Computed values

Task: estimate the DFT-PBEsol result for ZrHf2C3 in P-3m1 (with the lattice vectors of ZrTa2C3).
Answer: calculated band gap E_g 0.0 eV

Task: estimate the PET-OMAD-S (machine-learned potential) result for 3R-silver indium oxide (at p = 5 GPa).
Answer: volume 14 A^3/atom
When AgInO2 (R-3m) at ambient pressure is measured, the volume is 14.63 Å³/atom (diffraction).

Task: estimate the DFT-r2SCAN result for LiIn2Ge in Fm-3m.
Answer: volume 22 A^3/atom

Q: What does DFT-PBEsol give for HfWTiC3 in P3m1?
A: The formation energy is -0.7 eV/atom.